Computed values

Calculations on CsCl-type TlBr in Pm-3m with PBE0 yield a calculated band gap E$_{g}$ of 2.9 eV. Experimentally, TlBr (Pm-3m) has a band gap of 2.8 eV.
With HSE06@PBE, we obtain for thallium(I) hexafluorosilicate in Fm$\bar{3}$m (under biaxial strain of -1% in the (111) plane) a calculated band gap E$_{g}$ of 6.0 eV.
With LAK, we obtain for a freestanding sheet of gallium(II) sulfide (biaxially strained in plane by +3%) a calculated band gap E$_{g}$ of 2.6 eV.
Calculations on Pb2SSe in R-3m with HSE06@PBE yield a calculated band gap E$_{g}$ of 0.6 eV. Experiment gives PbS0.5Se0.5 (alloy, Fm-3m) a band gap of 0.33 eV (300 K).